Computed values

(110)-oriented Co4Pt5Cu surface (P4/mmm), 7.6 Å film
functional: r2SCAN
⟨d_NN⟩: 2.600 Å
film thickness (nucleus to nucleus): 5.747 Å
min. internuclear distance: 2.582 Å

V3NiIr2 (C2/m)
functional: SevenNet-0 (machine-learned potential)
remark: doubtful: it relaxed to a cell whose proportions differ from the given one's by over 8%
formation energy: -0.39 eV per atom

(001)-oriented Rh5NiIn6 surface (P2/m), 13.7 Å film
functional: PBEsol
calculated electronic band gap: 0.00 eV

MnFe2ZnN (P4/mmm), substitutional Co on the Fe site (Co(Fe)), 1 in 12
functional: PBEsol
ΔE_sub: 0.02 eV

IrGe4 (P3121), Pd substituting for Ge (site 1 of 3), 1 in 24
functional: HSE06
D(E) averaged from about 0.4 eV below to about 0.4 eV above E_F: 0.227 states/eV per atom

(110)-oriented MgSc5Ni4 surface (P4/mmm), 8.9 Å film
functional: LDA
D(E) averaged from about 0.2 eV below to about 0.2 eV above E_F: 0.784 states/eV per atom

NaCrSe2 (R3m), substitutional As on the Se site (As(Se)) (site 2 of 2), 1 in 14
functional: r2SCAN
ΔE_sub: 2.07 eV

SnGeSi2O8 (P2/m), neutral Si-site vacancy (V(Si)), 48-atom cell, from the pure elements
functional: N12
remark: doubtful: it includes the strain energy of another functional's geometry
E_f: 13.94 eV

TiSnGe2O8 (Immm)
functional: SCAN
remark: doubtful: it includes the strain energy of another functional's geometry
formation energy: -2.22 eV per atom

La5As4S (Fmmm), substitutional Al on the As site (Al(As)) (site 1 of 2), 1 in 12
functional: PET-OMat-S (machine-learned potential)
ΔE_sub: 3.40 eV

Ag2Cd2Ga2TeSe5 (P1)
functional: HSE06
density: 5.563 g/cc
⟨d_NN⟩: 2.500 Å
cell parameter a: 7.344 Å
lattice constant b: 7.360 Å
c lattice constant: 7.474 Å
average bond length from Te to its 4 closest atoms: 2.744 Å

(100)-oriented BaCuSeF surface (P4/nmm), 4.2 Å film
functional: HISS+SOC
ionisation energy: 4.64 eV
experimental value: BaCuSeF (P4/nmm): ionisation energy 5.17 eV (film, XPS/UPS)